LDA run on RhPdZnGa in F-43m finished: calculated band gap = 0.00 eV
LDA (VWN) run on Pt2AgGa2 in P-3m1 finished: calculated band gap = 0.00 eV
HSE12 run on ordered SnS0.2Se0.6Te0.2 in R3m, no. 160, on the lattice of Pb5SSe3Te finished: calculated band gap = 0.36 eV
evGW0@PBEsol run on ordered Zr0.5Ti0.5O2 in C2, no. 5, -1.5% biaxial strain in the (001) plane finished: calculated band gap = 4.86 eV [measured: unstrained Zr0.5Ti0.5O2 (alloy, Pbcn): band gap = 3.65 eV (diffuse reflectance at room temperature)]
GW (G0W0@HSE06) run on SiC (silicon carbide) in Imm2, no. 44, at 5 GPa finished: calculated band gap = 1.44 eV [measured: SiC (2H, P63mc) at ambient pressure: band gap = 3.2 eV]
PBEsol run on AgCuGa2Se4 in I-4, no. 82, at 4 GPa finished: calculated band gap = 0.31 eV
r2SCAN run on ordered Cd0.75Hg0.25S0.25Te0.75 in Pm, no. 6 finished: calculated band gap = 0.52 eV
HSE06 run on Ti2PdN in R-3m, no. 166 finished: calculated band gap = 0.00 eV
evGW0@r2SCAN run on Sn2O3 (tin sesquioxide) in C2/m, no. 12, +2% biaxial strain in the (001) plane, other dimensions held finished: calculated band gap = 2.69 eV
HSE06 run on V4W in I4/m, no. 87 finished: calculated band gap = 0.00 eV
PBEsol run on ZrZn2Ga in P4/mmm finished: calculated band gap = 0.00 eV
SG4 run on NiSe6Br2 in P-1, no. 2 finished: calculated band gap = 0.49 eV
HSE06 run on Pb3CdSnS5 in R3m, no. 160 finished: calculated band gap = 0.79 eV
HSE06 run on WV2Ru5 in Fmm2 finished: calculated band gap = 0.00 eV
vdW-DF3-opt1 run on CaMg3Bi2N6 in P1, no. 1 finished: calculated band gap = 0.53 eV
HSE06 run on Li2TiN2 in P-3m1, no. 164 finished: calculated band gap = 1.90 eV
PBE0 run on In4N2PAs in I-4, no. 82 finished: calculated band gap = 0.89 eV
LDA run on MgCd2ZnSO3 in Pm, no. 6, -0.8% uniaxial strain along [010] finished: calculated band gap = 0.27 eV
GLLB-SC run on Cs2TiF6 (caesium hexafluorotitanate) in P-3m1, no. 164 finished: calculated band gap = 8.07 eV
PBEsol run on InGa2B2Bi5 in R3m, on the lattice of InGa2B2Sb5 finished: calculated band gap = 0.00 eV
LDA run on Sr2SnO4 (strontium orthostannate) in Cmce, no. 64 finished: calculated band gap = 2.97 eV [measured: optical gap = 4.6 eV (roughly, at an unstated temperature, by optical absorption)]
HSE06 run on CaLa2Ir in R3m, no. 160, at 6 GPa finished: calculated band gap = 0.00 eV
HSE06 run on CsOsF6 in R-3, +1.5% uniaxial strain along [1-100] finished: calculated band gap = 3.71 eV
r2SCAN+SOC run on Hf4CoPd in P4/mmm, no. 123 finished: calculated band gap = 0.00 eV
HSE06 run on AgMn2InTe4 in I-42m, no. 121, +1.5% biaxial strain in the (001) plane finished: calculated band gap = 2.00 eV
HSE06 run on ScIn2AlN4 in Amm2 finished: calculated band gap = 2.33 eV
AM05 run on RuRhPtAl3 in Amm2, no. 38, +3% biaxial strain in the (001) plane, other dimensions held finished: calculated band gap = 0.00 eV
HSE06 run on SnB2TiS6 in R-3, no. 148, +0.5% biaxial strain in the (0001) plane finished: calculated band gap = 1.03 eV
PBEsol+DMFT run on MoPt2S6 in C2/m, no. 12 finished: calculated band gap = 0.00 eV
PBEsol run on InGaZnO4 (IGZO) in R3m, no. 160, at 2.5 GPa finished: calculated band gap = 1.23 eV [measured: InGaZnO4 (phase not stated) at ambient pressure: band gap = 3.4 eV]
PBEsol run on VMnAl2 in F-43m, no. 216, -2% uniaxial strain along [110] (remark: doubtful) finished: calculated band gap = 0.22 eV
MS2 run on LiAu2SbS4 in I-4, no. 82, on the lattice of LiAg2SbS4 (remark: doubtful: the gap is so narrow that the bands may be crossed or inverted) finished: calculated band gap = 0.08 eV